{"formula": "GaB2As3", "sg": "Imm2, #44", "case": "biaxial ε∥ = -0.5%, (001) plane", "xc": "GGA-PBE", "remark": "without LO-TO splitting", "top zone-centre optical mode [1/cm]": 629}
{"formula": "Ba2SrZr3O9", "sg": "Pmm2", "xc": "rigid-ion Morse (force field)", "remark": "doubtful; without LO-TO splitting", "top zone-centre optical mode [1/cm]": 880}
{"formula": "EuZn2PAs", "sg": "P3m1", "xc": "SevenNet-0 (machine-learned potential)", "remark": "without LO-TO splitting", "top zone-centre optical mode [1/cm]": 245}
{"formula": "KBr", "sg": "Fm-3m, #225", "case": "constrained to the RbBr lattice", "experimental value": "KBr (Fm-3m): highest zone-centre phonon 115 cm⁻¹ (film, far-infrared transmission)", "xc": "WC", "remark": "without LO-TO splitting", "top zone-centre optical mode [1/cm]": 73}